Calculated properties

Formula & Space group & Case & Theory & Remark & Result & experiment \\
\hline
Zr2PbC MAX phase & - & - & HSE06 & doubtful: it includes the strain energy of another functional's geometry & formation energy -0.83 eV/atom & - \\
Ga4Al2N5P & Cm & neutral N vacancy (site 3 of 5), 36-atom cell & r²SCAN & - & average outward displacement of the defect's nearest neighbors 0.015 Å; largest displacement of a host atom 0.230 Å & - \\
trigonal HfZr4NbN6 & P3m1 & substitutional P on the N site (site 6 of 6), 1 out of 18 & TM & - & electronic DOS in a window of about ±0.4 eV centered on the Fermi energy 0.341 states/eV per atom & - \\
cubic Co5Se8(001) surface & F-43m & 14.5 Å thick film & r²SCAN & - & γ_surf 0.43 J m⁻² & - \\
monoclinic Cr3FeCo8 & Cm & - & MEAM (force field) & - & average volume per atom 11.2 Å³/atom & - \\
wurtzite gallium phosphide & - & substitutional Ir on the Ga site, 1 out of 18 & HSE06 & doubtful & calculated width of the largest electronic gap close to EF 0.802 eV & GaP (P63mc): band gap 2.19 eV (nanostructure, film, 10 K, photoluminescence excitation) \\
cubic YbCo2 & Fd-3m & substitutional Ni on the Co site, 1 out of 16 & GGA-PBEsol & doubtful & electronic DOS in a window of about ±0.4 eV centered on the Fermi energy 2.801 states/eV per atom; total magnetic moment per cell 20.36 μ_B & - \\
TaGaOCl4 & - & sheet & r2SCAN+SOC & - & calculated width of the largest electronic gap close to EF 2.208 eV; calculated energy separation between the highest filled and lowest empty states 2.208 eV & - \\
tetragonal Mn2Au3Al & P4mm & - & MS-PBEl & doubtful: it includes the strain energy of another functional's geometry & formation energy -0.34 eV/atom & - \\
cubic MgNi2 & Fd-3m & substitutional Mn on the Ni site, 1 out of 16 & TM & - & electronic DOS in a window of about ±0.4 eV centered on the Fermi energy 0.860 states/eV per atom; near-EF spin polarization 1.00 %; maximum spin magnetic moment on a single atom 3.002 μ_B & - \\
orthorhombic YTaN2O & Pnma & - & HSE06 & - & average volume per atom 12.2 Å³/atom & - \\
TiPd2 & I4/mmm & (001) surface, 12.9 Å film & HISS & doubtful: it includes the strain energy of another functional's geometry & γ_surf 1.81 J m⁻² & - \\